DFT results

According to r²SCAN, Be2GeS4 [I-4] has a mass per unit volume of 2.97 g/cm3 and an E_coh per atom of 4.15 eV per atom.
According to strained cells' levels (r2SCAN, without spin-orbit coupling), CsHgScTe3 [Cmcm] (temperature: 300, bands: hse06, carriers: holes, doping: 19) has a deformation potential E_def of the valence band of 2.5 eV.
According to HSE06, Cu3KO2 [C2/m] has a V/N of 18.8 Å3/atom.
According to Boltzmann equation in PET-MAD, on a structure that the potential relaxed and DFT didn't, V2ThSrO8 [I-4] (temperature: 300) has a coherence (tunnelling) conductivity normalised to total κL at 300 K (BTE, MLIP force constants) of 7.30 %, a proportion of heat-carrying phonon scattering due to 4-phonon interactions at 300 K (Peierls-Boltzmann equation, machine-learning force field) of 4.2 %, a phonon mean free path at which the normalized cumulative κL reaches 0.5 (BTE with an MLFF, T = 300 K) of 26.5 nm, a κL along a at 300 K (MLIP, BTE) of 4.65 W/mK, a κph,b (300 K, MLIP + BTE) of 4.65 W/mK and a κL,c(300 K) from MLIP + phonon BTE of 3.27 W/mK.
According to r²SCAN, HgCd3Sb3As2P3 [P21] has a r2SCAN Boltzmann-transport lattice thermal conductivity κl along the best-conducting direction at 300 K of 2.68 W/mK, an isotopically pure average lattice thermal conductivity at 300 K (r2SCAN, BTE) of 2.47 W/mK, a 4-phonon to total scattering rate ratio for heat-carrying modes (phonon BTE, r2SCAN, 300 K) of 12.2 %, a phonon mean free path at 50% cumulative lattice thermal conductivity at 300 K (BTE, r2SCAN) of 215.2 nm, a lattice thermal conductivity along the a axis at 300 K from the Boltzmann transport equation with r2SCAN of 2.68 W/mK and a κ_lat,b (300 K, BTE, r2SCAN) of 2.57 W/mK.
According to r²SCAN, the (100) surface of CsAu [Fm-3m] has a specific surface energy of 0.10 J/m2.
At the r2SCAN+rVV10 level, K2In2BiAs [P4/nmm] shows a ΔHf of -0.37 eV per atom.
According to r²SCAN, a (101)-oriented surface of Ho2O6S [C2/c] has a specific surface energy of 0.84 J/m2.
At the r2SCAN+rVV10 level, ordered In0.5Ga0.5S [R3m] shows a B0 of 33 GPa.
At the r²SCAN level, TiRu2Ge [P4/mmm] shows a mass per unit volume of 9.60 g/cm3, a formation energy ΔEcp relative to the most competing phases of 171 meV per atom, an E_coh per atom of 5.88 eV per atom and a density of states at the Fermi level of 0.24 per eV per atom.
According to r²SCAN, RhAlO3 [C2/m] has an electronic part of the relative permittivity at the r²SCAN level of 5.17.
According to HSE06, ZnLaCsTe3 [Cmcm] has a calculated minimum direct energy gap of 2.32 eV. Experiment gives it a band gap of 2.12 eV (orthorhombic, approximate).
According to r2SCAN+rVV10, BaZnPbSb [I4/mmm] has a mass per unit volume of 7.13 g/cm3, a formation energy ΔEcp relative to the most competing phases of 94 meV per atom, an E_coh per atom of 3.04 eV per atom and a density of states at the Fermi level of 0.33 per eV per atom.
According to r2SCAN+rVV10, the (22-1) surface of CsTl3Sn4S6 [P21] has a specific surface energy of 0.35 J/m2.
At the r²SCAN level, GeSi2 [I-4m2] shows an electronic part of the relative permittivity at the r²SCAN level of 12.46.
At the strained cells' stresses (r2SCAN+rVV10) level, PbSb2Te4 [R-3m] (temperature: 600, bands: hse06, carriers: holes, doping: 19) shows an input longitudinal modulus for the AMSET calculation of 62 GPa.
According to r²SCAN, V6HfLi2N9 [P63/mcm] has a mass per unit volume of 6.53 g/cm3, a formation energy ΔEcp relative to the most competing phases of 47 meV per atom, an E_coh per atom of 5.76 eV per atom and a density of states at the Fermi level of 0.35 per eV per atom.
According to r2SCANh, PtGeP2 [Pbcn] has a calculated minimum direct energy gap of 0.95 eV, a calculated band gap including spin-orbit coupling of 0.88 eV, a mass per unit volume of 8.10 g/cm3 and a formation energy ΔEcp relative to the most competing phases of 127 meV per atom.
At the an optimally tuned hybrid with spin-orbit coupling level, wurtzite ZnTe [P63mc] shows a calculated energy gap of 2.52 eV. Measurements on ZnTe (P63mc) find a band gap of 2.3 eV (nanostructure, micro-photoluminescence of single nanowires at room temperature).
At the r²SCAN level, Cu2Li5Si2 [P-3m1] shows a ΔHf of -0.28 eV per atom.
At the r2SCAN+U+rVV10 level, layered CoLiO2 shows a shear modulus of 109 GPa and an elastic modulus (E) of 269 GPa. In the lab, it shows a shear modulus of 80 GPa (pulse-echo ultrasound) and a Young's modulus of 198 GPa (pulse-echo ultrasound).
According to r²SCAN, a (010)-oriented surface of delta-LaB3O6 has an ionization potential (IP) of 6.84 eV.
According to r²SCAN, Nb2TaYO6 [Amm2] has a shear modulus of 104 GPa and an elastic modulus (E) of 260 GPa.
At the BEEF-vdW level, AuRb2Cs7O [Cmcm] (compare: mixture) shows a DFT formation energy E_form (BEEF-vdW) of -0.353 eV per atom, a σ(ΔEf) over the BEEF-vdW ensemble of 0.117 eV per atom, a spread of ΔE = E − E(competing-phase mixture) of 11 meV per atom and a fraction of the ensemble in which it is lower in energy than the mixture of competing phases of 0.00 %.
At the r2SCAN+rVV10 level, ZnHg2S3 [Imm2] shows a V/N of 23.3 Å3/atom.
At the phonons alone in r2SCAN, at 300 K level, AlZnCu2 [P-3m1] shows an electron λ_mfp (300 K, r2SCAN) of 21.2 nm.
At the GGA-PBEsol level, pyrite-type CuS2 shows a ΔHf of -0.18 eV per atom.
According to r²SCAN, ordered Na0.2Li0.8F [R-3m] has a net magnetization of 0.00 μ_B/atom.
According to r²SCAN, Ga12ZnNa4P10 [I-43m] has a calculated energy gap of 0.86 eV.
According to r2SCAN+rVV10, K3TlF6 [P21/c] has a net magnetization of 0.00 μ_B/atom.
At the isotropic Eliashberg theory in r2SCAN level, Mo3C2 [C2/m] shows a superconducting transition temperature from isotropic Eliashberg theory of 20.7 K. Experimentally, Mo3C2 (complex hexagonal, P63/mmc) has a superconducting temperature of 9 K (transition midpoint, quenched, sensitive to quench severity).
According to r2SCAN+rVV10, a (0001)-oriented surface of Zn2NaKAs2 [P-3m1] (remark: may be polar) has a specific surface energy of 0.95 J/m2.